Formula	Space group	System	measured	Functional	Result
IrCo<sub>2</sub>Al	No. 71	-0.5% uniaxial strain parallel to [100]	-	MACE-MPA-0 (machine-learned potential)	E<sub>strain</sub> 0.140 meV per atom; stress along the uniaxial loading direction (positive for tension) -0.732 GPa
SnGeSiS<sub>6</sub>	No. 9	-	-	r²SCAN	cell volume per atom 24.6 Å3/atom
Mn6MgInC2	Fm-3m	spins alternating (111) planes	-	GGA-PBEsol	total magnetic moment per atom 0.08 μB per atom
Ba<sub>3</sub>SrTa<sub>2</sub>O<sub>9</sub>	No. 164	biaxially strained by -1.5% in the (0001) plane	unstrained Ba3SrTa2O9 (P63/mmc): volume 16.34 Å³/atom (diffraction)	MACE-MPA-0 (machine-learned potential)	cell volume per atom 15.9 Å3/atom